Calculated properties

DFT-PBEsol gives rock-salt YSb (Fm-3m) (on the lattice of YBi) a mean nearest-neighbour distance of 3.119 Å and an avg. NN distance at the Sb site (6 neighbors) of 3.119 Å. WC predicts that CdSrF₄ (P4/mmm) has an enthalpy of formation of -3.0 eV/atom. PBE+D3 predicts that Ga₃P₂As (P3m1) (+0.8% (0001) biaxial strain) has a hole effective mass mh* harmonically averaged over directions of 0.170 m0. DFT-PBEsol predicts that Ni₆PtFe (P4/mmm) has a magnetic moment of 0.8 μB/atom. PBE+U predicts that YCrO3 (Pnma) (+3.6% shear strain between [100] and [001]) (remark: not the ground state) has a maximum spin magnetic moment on a single atom of 2.914 μB. As measured, unstrained YCrO3 (orthorhombic perovskite, Pnma) has an ordered moment of 3 μB (for Cr, neutron diffraction). DFT-PBEsol gives arsenopyrite (iron sulfarsenide) (+4.5% shear deformation between [100] and [010]) a mean nearest-neighbour distance of 2.215 Å, a smallest first-neighbour distance of sulfur of 2.141 Å and a d_max from S to its first coordination shell of 2.415 Å. LAK gives ZnBeSe₂ (P3m1) a calculated Eg^dir of 3.430 eV. DFT-PBEsol gives CuPt-ordered In₀.₅Ga₀.₅Sb (remark: without LO-TO splitting) a highest optical phonon frequency at Γ of 205 cm-1. DFT-PBE predicts that ordered Hf₀.₅Zr₀.₅O₂ (P-4m2) has a calculated Eg of 4.3 eV. DFT-PBEsol gives rhombohedral LN (R3c) (initially R3c) a static εr of 38. In the lab, it shows a static permittivity of 28 (single crystal, 298 K, component along modulating field). MACE-MPA-0+D3(BJ) (machine-learned potential) predicts that Cs₂Se₃ (Cmc2₁) (remark: doubtful: it relaxed to a cell whose proportions differ from the given one's by over 8%) has a cell volume per atom of 38 Å³/atom. In experiments on it, the volume is 37.86 Å³/atom (diffraction). DFT-PBE gives CoNiB₂ (P2₁/m) an electronic DOS in a window of about ±0.2 eV centered on the Fermi energy of 0.505 states/eV per atom. DFT-PBEsol gives a 2D form of PtSnSe₂S₂ (biaxially strained in plane by +3%) an IP of 5.7 eV. PET-MAD-S 1.6 (machine-learned potential) predicts that barium magnesium fluoride (BaMgF₄) (Pmn2₁) (remark: doubtful: it relaxed to a cell whose proportions differ from the given one's by over 8%) has an enthalpy of formation of -3.8 eV/atom. DFT-PBEsol predicts that CrTiCSi (R3m) (-3% [0001] uniaxial strain) has an electronic DOS in a window of about ±0.2 eV centered on the Fermi energy of 0.863 states/eV per atom, an average band velocity magnitude at EF of 2.356 10⁵ m/s, a strain energy Es of 7.385 meV per atom and a uniaxial tensile stress (negative in compression) of -6.728 GPa. HSE06@PBE predicts that CsKClI (P4/mmm) (under an applied pressure of 2 GPa) has a calculated Eg of 5.1 eV. DFT-PBEsol gives calcium peroxide (CaO₂) (I4/mmm) (lattice fixed to that of SrO₂) an electron effective mass of 0.97 m0. DFT-PBE gives Nb₄C₃N (Pm-3m) a cell volume per atom of 11 Å³/atom. DFT-r2SCAN gives CuAg (Pm-3m) an electronic DOS in a window of about ±0.2 eV centered on the Fermi energy of 0.279 states/eV per atom and an average band velocity magnitude at EF of 13.08 10⁵ m/s. DFT (LDA) predicts that VPdGe (P4/nmm) (remark: doubtful: it includes the strain energy of another functional's geometry) has an enthalpy of formation of -0.3 eV/atom. PET-OMat-S (machine-learned potential) gives MgIn2S4 (Fd-3m) a cell volume per atom of 23 Å³/atom. As measured, MgIn2S4 (Fd-3m) has a volume of 21.80 Å³/atom (diffraction). DFT-PBE gives cubic K2SnBr6 (Fm-3m) (-0.5% biaxial strain in the (110) plane) (remark: without LO-TO splitting) a highest optical phonon frequency at Γ of 203 cm-1. DFT-PBE gives lanthanum lutetium oxide (LaLuO₃) (P3m1) a cell volume per atom of 15 Å³/atom. PBE+D3(BJ) predicts that InSbNP (P3m1) has a cell volume per atom of 23 Å³/atom. DFT-PBEsol gives SnPdCuAg (Pm) (+1.2% (100) biaxial strain) a cell volume per atom of 16 Å³/atom. DFT-PBE predicts that ScInCu₂O₄ (P-31m) has an enthalpy of formation of -1.7 eV/atom. DFT-PBEsol predicts that a 2D form of SnZrTe₄ (biaxially strained in plane by +0.8%) has a work function of 5.3 eV. SevenNet-0 (machine-learned potential) gives HfZrNb2N4 (P2/m) (remark: without LO-TO splitting) a highest optical phonon frequency at Γ of 453 cm-1. DFT (LDA) gives Ni₂MnSb (P4/mmm) (ordered, space group P4/mmm, 33% unlike pairs) a calculated density of 9.182 g cm⁻³ and a mean nearest-neighbour distance of 2.507 Å. GFN1-xTB (tight binding) gives hexagonal-diamond germanium (P6₃/mmc) (+4.5% shear deformation between [1-100] and [0001]) (remark: without LO-TO splitting) a highest optical phonon frequency at Γ of 234 cm-1. In experiments on unstrained Ge (4-layer polytype, P63/mmc), the highest zone-centre phonon is 299 cm⁻¹ (powder, Raman). DFT-HSE06 gives Sr2HfRuO6 (I4/m) a maximum spin magnetic moment on a single atom of 1.560 μB. DFT-PBE gives a sheet of HfSn2SSe5 (+1% uniaxial strain along a shortest lattice vector) a strain energy Es of 0.762 meV per atom and a σ2D (uniaxial, tensile positive) of 0.592 N/m.